Calculated properties

Compound & Symmetry & Case & Theory & Remark & Result & experimental value \\
\hline
BeMg2Te4Zn & No. 7 & - & hybrid DFT (HSE06) & - & theoretical least direct gap 3.18 eV & - \\
AlLiN2Sr & No. 14 & - & an estimate of Ce³⁺'s light (PBEsol ΔSCF and a learned potential's force constants) & - & estimated Stokes shift of Ce³⁺ 0.22 eV; estimated width of each of Ce³⁺'s two emission bands at 300 K 199 meV & - \\
V2TeO7 & P212121 & (001) surface & DFT (r2SCAN) & - & surface energy 0.07 J/m2 & - \\
tin disulfide & No. 165 & - & hybrid DFT (HSE06) & - & theoretical least direct gap 2.42 eV; theoretical band gap with spin-orbit coupling 2.36 eV & SnS2 (CdI2 type (C6), P-3m1): smallest direct gap 2.88 eV (direct transition, optical absorption); SnS2 (hexagonal, P-3m1): band gap 2.3 eV \\
Cs3Mo2O24S6Ti & No. 2 & - & r2SCAN+U & - & density 3.53 g/cm³; energy above competing phases -6 meV/atom & - \\
KNa3Ba4B24Se4 & C2 & - & DFT (r2SCAN) & - & volume 14.9 Å³/atom & - \\
Ag3Ba2NaTe9Y3 & No. 63 & - & DFT-PBEsol & - & energy of formation -1.14 eV/atom & - \\
AgTe2Y & No. 113 & - & r2SCAN+rVV10 & - & density 6.40 g/cm³; energy above competing phases 2 meV/atom; cohesive energy 4.21 eV/atom & density 6.45 g/cm³ (tetragonal, AgGdTe2 type, X-ray) \\
thallium tellurite & No. 147 & - & DFT (r2SCAN) & - & energy of formation -0.95 eV/atom & - \\
GeO6Ti2 & No. 60 & - & hybrid DFT (HSE06) & - & theoretical band gap 4.03 eV & - \\
Li4O6TeZn & No. 15 & (110) face & DFT (r2SCAN) & - & surface energy 0.92 J/m2 & - \\
magnesium oxide & No. 194 & (20-21) face & DFT (r2SCAN) & may be polar & surface energy 1.82 J/m2 & MgO (Fm-3m): mean surface energy 1 J/m² (298 K, in vacuum) \\
AlCaGaSi & No. 156 & - & DFT (r2SCAN) & - & net moment 0.00 μB/atom & - \\
silver thiocyanate & No. 15 & - & DFT (r2SCAN) & - & bulk modulus 23 GPa & - \\
As6Ca8Cd7Se6 & No. 8 & (001) face & DFT (r2SCAN) & - & surface energy 0.53 J/m2 & - \\
Mo3C & P4/nmm & - & DFT-PBEsol & - & volume 12.8 Å³/atom & - \\